Simulation summary

spinel CrFeZnO4 (space group Imma, orthorhombic)
functional: r2SCAN+U
ΔEf: -2.0 eV atom⁻¹

rhombohedral TlNaO2 (space group R-3m, rhombohedral)
functional: DFT (r2SCAN)
ΔEf: -1.2 eV atom⁻¹

cubic PtNiSc2 (space group Fm-3m, cubic)
functional: DFT (r2SCAN)
ΔEf: -0.9 eV atom⁻¹

trigonal La3As2Te (space group P-3m1, trigonal)
functional: DFT (r2SCAN)
ΔEf: -1.9 eV atom⁻¹

monoclinic RhTa5 (space group C2/m, monoclinic)
functional: r2SCAN+rVV10
ΔEf: -0.2 eV atom⁻¹

monoclinic FeBi3O7 (space group P21, monoclinic)
functional: DFT (r2SCAN)
ΔEf: -1.2 eV atom⁻¹

V5Cr (space group Cmmm)
functional: r2SCAN+rVV10
ΔEf: 0.0 eV atom⁻¹

LaIn3 (space group Pm-3m)
functional: r2SCAN+rVV10
ΔEf: -0.6 eV atom⁻¹
experimental value: formation enthalpy = -49.94 kcal/mol (AuCu3 type, 298 K, DTA)

NbRu3C (space group Pm-3m)
functional: DFT (r2SCAN)
ΔEf: -0.1 eV atom⁻¹

BiCuTe2 (space group Pnma)
functional: DFT (r2SCAN)
ΔEf: -0.2 eV atom⁻¹
experimental value: BiCuTe2 (phase not stated): formation enthalpy = -61.3 kJ/mol (298 K, EMF)

Ni4Sb3Te5 (space group R3)
functional: r2SCAN+rVV10
ΔEf: -0.2 eV atom⁻¹

monoclinic Fe4Ge3As (space group Pm, monoclinic)
functional: DFT (r2SCAN)
ΔEf: 0.0 eV atom⁻¹

hexagonal Rh6CaAs4 (space group P-6m2, hexagonal)
functional: DFT (r2SCAN)
ΔEf: -0.7 eV atom⁻¹

monoclinic Ti2Sc2O7 (space group C2/m, monoclinic)
functional: DFT-PBEsol
ΔEf: -3.4 eV atom⁻¹

orthorhombic Ti6Ge5 (space group Ibam, orthorhombic)
functional: DFT (r2SCAN)
ΔEf: -0.7 eV atom⁻¹
experimental value: formation enthalpy = -772 kJ/mol, or -0.727 eV per atom (give or take 0.052, by the third law with an estimated entropy, at 298 K, by Knudsen effusion mass spectrometry)

orthorhombic AlZnAsS (space group Pmm2, orthorhombic)
functional: DFT (r2SCAN)
ΔEf: -0.8 eV atom⁻¹